Simulation summary

Compound, Symmetry, System, Functional, Remark, Result, measured
Na2Cd2CTe, Pmm2, -, GGA-PBEsol, -, electronic density of states near the Fermi level (within about 0.2 eV) 0.049 states/eV per atom, -
ZnSiN2, R3m, -, GGA-PBE, doubtful, mean high-frequency relative permittivity 6.369; mean long-wavelength refractive index 2.524, "ZnSiN2 (Pna21): refractive index 2.179 (film, at 676.4 nm, in the basal plane, TE min guided mode, assumed to be n_x)"
CaC2-type BaC2, -, -, GGA-PBE, without LO-TO splitting, ω_max(Γ) 1845 1/cm, "highest zone-centre phonon 1831 cm⁻¹ (powder, Raman)"
Co2P, Pnma, biaxially strained by +2.4% in the (100) plane, LDA, -, atomic volume 10 Å³/atom, unstrained Co2P (Pnma): volume 10.92 Å³/atom (diffraction)
Sc2Bi2Se3, R-3m, -, rev-vdW-DF2, -, electronic density of states near the Fermi level (within about 0.2 eV) 0.932 states/eV per atom, -
ordered Al2.5In1.5PSb2Bi, Cm, -, GGA-PBE, -, atomic volume 31 Å³/atom, -
tetragonal ZrO2, -, biaxially strained by -1% in the (110) plane, PET-OMAD-S (machine-learned potential), -, E_strain 2.782 meV/atom; average in-plane stress (σxx + σyy)/2 (tensile > 0) -4.171 GPa, -
SnZn3O4, Imm2, -, GGA-PBEsol, -, atomic volume 13 Å³/atom, -
ordered InP0.5Sb0.5, R-3m, -, BLYP, -, atomic volume 27 Å³/atom, -
BiSb3Te6, R3m, biaxially strained by -0.5% in the (0001) plane, SevenNet-0+D3(BJ) (machine-learned potential), -, atomic volume 32 Å³/atom, -
ordered W0.6Mo0.4, Fmmm, "(100) biaxial strain, ε∥ = -3.6%, ε⊥ = 0", LDA, -, electronic density of states near the Fermi level (within about 0.2 eV) 0.509 states/eV per atom, -
ordered Sn0.5Ge0.5O2, Cmmm, uniaxial strain ε = -0.8% along [100], rigid-ion Morse (force field), -, "E_strain 0.821 meV/atom; uniaxial stress (+ tensile, − compressive) -3.106 GPa", -
NbWC, P3m1, uniaxial strain ε = -1% along [11-20], vdW-DF-C09, -, "electronic density of states near the Fermi level (within about 0.2 eV) 0.368 states/eV per atom; ⟨vF⟩ 6.303 10⁵ m/s; E_strain 1.802 meV/atom; uniaxial stress (+ tensile, − compressive) -4.340 GPa", -
HfTiN, Cmmm, biaxially strained by -3% in the (100) plane, GGA-PBE, -, electronic density of states near the Fermi level (within about 0.2 eV) 0.440 states/eV per atom; E_strain 40.51 meV/atom; average in-plane stress (σxx + σyy)/2 (tensile > 0) -16.33 GPa, -
SiSn, Cm, -3% uniaxial strain along [010], GFN1-xTB (tight binding), -, atomic volume 27 Å³/atom, -
LaLuAl2O6, I-42m, biaxially strained by +0.75% in the (001) plane, PET-OMat-S (machine-learned potential), -, E_strain 1.103 meV/atom; average in-plane stress (σxx + σyy)/2 (tensile > 0) 2.190 GPa, -